{"formula": "TaV₂SiC₄", "sg": "P3m1, trigonal", "case": "under biaxial strain of +2% in the (101̄0) plane, other dimensions fixed", "xc": "TM", "electronic density of states near the Fermi level (within about 0.2 eV) [states/eV per atom]": 0.616}
{"formula": "NiAs-type SnCu", "case": "(101̄0) in-plane biaxial strain of -2.4%", "xc": "r2SCAN", "atomic volume [A^3/atom]": 18.2, "lab value": "unstrained SnCu (P63/mmc): volume 19.33 Å³/atom (diffraction)"}
{"formula": "ordered Mg₁.₅Zn₀.₅SiO₄", "sg": "R3̄m, rhombohedral", "xc": "PBEsol", "CBM effective mass [m_e]": 0.36}
{"formula": "alpha-quartz silica", "sg": "P3₂21, trigonal", "case": "shear strain of +4.5% between the [11̄00] and [0001] directions", "xc": "LDA", "calculated band gap [eV]": 5.72, "lab value": "unstrained SiO2 (quartz, P3121): band gap 9.0 eV (approximate)"}
{"formula": "GaBrI2", "sg": "P-1", "xc": "rVV10", "K0 [GPa]": 11}
{"formula": "Nb₃Au", "sg": "Pm3̄n, cubic", "case": "(111) in-plane biaxial strain of +1.5%", "xc": "r2SCAN", "atomic volume [A^3/atom]": 17.9, "lab value": "unstrained Nb3Au (Pm-3n): volume 17.56 Å³/atom (diffraction)"}
{"formula": "CaAgZnAl2", "sg": "Imm2", "xc": "PBEsol", "atomic volume [A^3/atom]": 19.6}
{"formula": "RbBe₂F₅", "sg": "C2, monoclinic", "xc": "r2SCAN", "remark": "doubtful: two programs disagree under PBEsol", "c lattice constant [angstrom]": 6.157}
{"formula": "Ba2AuCuP2", "sg": "P-6m2", "xc": "r2SCAN", "density [g cm⁻³]": 6.697, "mean nearest-neighbour distance [angstrom]": 2.781, "length of lattice vector a [angstrom]": 4.316, "c lattice constant [angstrom]": 9.178, "average distance from the Au site to its 3 nearest neighbors [angstrom]": 2.492}
{"formula": "IrPTe", "sg": "Pca2₁, orthorhombic", "case": "at the lattice parameters of IrAsTe", "xc": "BEEF-vdW", "calculated band gap [eV]": 0.84}
{"formula": "Ca₃GaO", "sg": "Pm3̄m, cubic", "xc": "PBEsol", "formation enthalpy [eV/atom]": -1.43}
{"formula": "CdCo₃O₄", "sg": "P4̄m2, tetragonal", "xc": "HSE06", "remark": "not the ground state; doubtful", "calculated band gap [eV]": 1.16}
{"formula": "LaCuSi", "sg": "I4̄m2, tetragonal", "xc": "r2SCAN+D4", "electronic density of states near the Fermi level (within about 0.2 eV) [states/eV per atom]": 0.619}
{"formula": "ordered Mg₀.₆Zn₀.₄S₀.₆Se₀.₄", "sg": "R3m, rhombohedral", "case": "uniaxial [11̄00] strain of -2.25%", "xc": "r2SCAN", "remark": "without LO-TO splitting", "highest Γ-point phonon frequency [cm-1]": 393}
{"formula": "O (oxygen)", "sg": "Cmcm, orthorhombic", "case": "P = 6 GPa", "xc": "vdW-DF-cx", "min. optical phonon freq. at Γ (imag. as negative) [cm-1]": 164.7}
{"formula": "TaRhAuMn", "sg": "I4̄m2, tetragonal", "case": "at the lattice parameters of TaRhNiMn", "xc": "r2SCAN", "net magnetization [μ_B/atom]": 0.00}